Compound & Space group & Case & Theory & Result & expt. \\
\hline
TaWN$_2$ & Imm2 & - & PBEsol & a-axis length 2.897 angstrom; b lattice parameter 5.725 angstrom; c 4.997 angstrom & - \\
RuRhAl$_2$ & Pm & - & PBE & a-axis length 5.196 angstrom; b lattice parameter 4.242 angstrom; c 7.346 angstrom & - \\
La7RuPdTe2 & Cm & - & LDA & a-axis length 18.79 angstrom; b lattice parameter 4.004 angstrom; c 9.791 angstrom; angle between the a and c axes of the conventional cell 120.3 ° & - \\
InGaSb2 & P3m1 & - & PBEsol & a-axis length 4.454 angstrom; c 7.351 angstrom; mass density 5.628 g/cm³; mean NN distance 2.698 angstrom; smallest interatomic separation 2.658 angstrom & - \\
GeSi4C & P3m1 & - & PBEsol & a-axis length 3.646 angstrom; c 9.039 angstrom; mass density 3.143 g/cm³; mean NN distance 2.141 angstrom; smallest interatomic separation 1.901 angstrom & - \\
HfZr$_3$Ti$_2$N$_6$ & Amm2 & O-for-N substitution (site 5 of 6), 8.33% O substitution & r2SCAN & a-axis length 4.483 angstrom; b lattice parameter 4.479 angstrom; c 13.49 angstrom; doped-site bond distance d$_{avg}$, averaged over the 6 nearest neighbours 2.327 angstrom; ΔV$_{atom}$/V$_{atom}$ 0.150 % & - \\
CuO & P42/mmc & - & LDA & a-axis length 2.860 angstrom; c 5.057 angstrom; mass density 6.387 g/cm³; mean NN distance 1.909 angstrom; smallest interatomic separation 1.909 angstrom & CuO (tenorite, C2/c): density = 6.4 g/cm³ \\
chromium tantalate & Cmmm & - & PBE & a-axis length 6.519 angstrom; b lattice parameter 6.640 angstrom; c 3.075 angstrom & - \\
MnFeCo2 & Imm2 & - & PBEsol & a-axis length 2.801 angstrom; b lattice parameter 3.962 angstrom; c 8.038 angstrom; mass density 8.512 g/cm³; mean NN distance 2.422 angstrom; smallest interatomic separation 2.418 angstrom & - \\
ZrPtSi$_2$ & Pmc2$_1$ & - & PBEsol & a-axis length 3.041 angstrom; b lattice parameter 6.930 angstrom; c 6.150 angstrom; mass density 8.776 g/cm³; mean NN distance 2.552 angstrom; smallest interatomic separation 2.462 angstrom & - \\
Si$_3$C$_2$Ge & Pmm2 & - & PBEsol & a-axis length 3.114 angstrom; b lattice parameter 10.55 angstrom; c 4.789 angstrom & - \\
Li$_5$AgCl$_6$ & P-3m1 & Se-for-Cl substitution (site 2 of 3), sublattice concentration 1/24 & PBEsol & a-axis length 3.622 angstrom; c 18.05 angstrom; doped-site bond distance d$_{avg}$, averaged over the 6 nearest neighbours 2.618 angstrom; ΔV$_{atom}$/V$_{atom}$ 0.865 % & - \\
Ba$_2$YCu$_3$O$_8$ & P4/mmm & Cs-for-Ba substitution, sublattice concentration 1/4 & PBE & a-axis length 3.921 angstrom; c 11.70 angstrom; doped-site bond distance d$_{avg}$, averaged over the 8 nearest neighbours 2.859 angstrom; ΔV$_{atom}$/V$_{atom}$ 1.108 % & - \\
B3 hafnium nitride & - & B-for-N substitution, sublattice concentration 1/16 & PBEsol & a-axis length 4.876 angstrom; doped-site bond distance d$_{avg}$, averaged over the 4 nearest neighbours 2.225 angstrom; ΔV$_{atom}$/V$_{atom}$ 0.901 % & - \\
Ge2Si5 & R3m & As substituting for Si (site 3 of 10), 1 in 30 & PBEsol & a-axis length 3.901 angstrom; c 66.59 angstrom; doped-site bond distance d$_{avg}$, averaged over the 4 nearest neighbours 2.442 angstrom; ΔV$_{atom}$/V$_{atom}$ 0.167 % & - \\
LaAg & Pm-3m & - & PBEsol & a-axis length 3.751 angstrom; mass density 7.763 g/cm³; mean NN distance 3.249 angstrom; average distance from La to its 8 nearest neighbors 3.249 angstrom & a = 3.76 Å (diffraction) \\
InGa$_5$N$_6$ & P3m1 & O-for-N substitution (site 1 of 6), sublattice concentration 1/18 & PBE & a-axis length 3.282 angstrom; c 16.18 angstrom; doped-site bond distance d$_{avg}$, averaged over the 4 nearest neighbours 2.076 angstrom; ΔV$_{atom}$/V$_{atom}$ 1.132 % & - \\
Y$_2$Sc$_3$N$_5$ & C2/m & Zr-for-Y substitution, 25% Zr substitution & PBEsol & a-axis length 10.27 angstrom; b lattice parameter 4.610 angstrom; c 7.261 angstrom; doped-site bond distance d$_{avg}$, averaged over the 6 nearest neighbours 2.251 angstrom; ΔV$_{atom}$/V$_{atom}$ -2.391 % & - \\
HfSn$_3$O$_8$ & C222 & N-for-O substitution (site 3 of 3), 4.17% N substitution & r2SCAN & a-axis length 5.653 angstrom; b lattice parameter 10.39 angstrom; c 5.653 angstrom; doped-site bond distance d$_{avg}$, averaged over the 3 nearest neighbours 2.117 angstrom; ΔV$_{atom}$/V$_{atom}$ 0.583 % & - \\
Ge2Sc2Te5 & P-3m1 & Hg substituting for Sc, 1 in 8 & rev-vdW-DF2 & a-axis length 4.176 angstrom; c 17.15 angstrom; doped-site bond distance d$_{avg}$, averaged over the 6 nearest neighbours 3.338 angstrom; ΔV$_{atom}$/V$_{atom}$ 0.833 % & - \\
Zr3VC4 & Pm-3m & Sc substituting for V, 1 in 4 & PBEsol & a-axis length 4.593 angstrom; doped-site bond distance d$_{avg}$, averaged over the 6 nearest neighbours 2.401 angstrom; ΔV$_{atom}$/V$_{atom}$ 2.402 % & - \\
In$_3$GaTeSe$_3$ & P3m1 & - & PBE+D3(BJ) & a-axis length 4.056 angstrom; c 16.54 angstrom & - \\
FeB-type thorium monosilicide & - & Sc-for-Th substitution, sublattice concentration 1/16 & r2SCAN & a-axis length 7.949 angstrom; b lattice parameter 4.107 angstrom; c 5.895 angstrom; doped-site bond distance d$_{avg}$, averaged over the 7 nearest neighbours 3.019 angstrom; ΔV$_{atom}$/V$_{atom}$ -1.379 % & - \\
MgCdZn2S4 & P3m1 & - & PBEsol & a-axis length 3.908 angstrom; c 12.90 angstrom; mass density 3.850 g/cm³; mean NN distance 2.373 angstrom; smallest interatomic separation 2.318 angstrom & - \\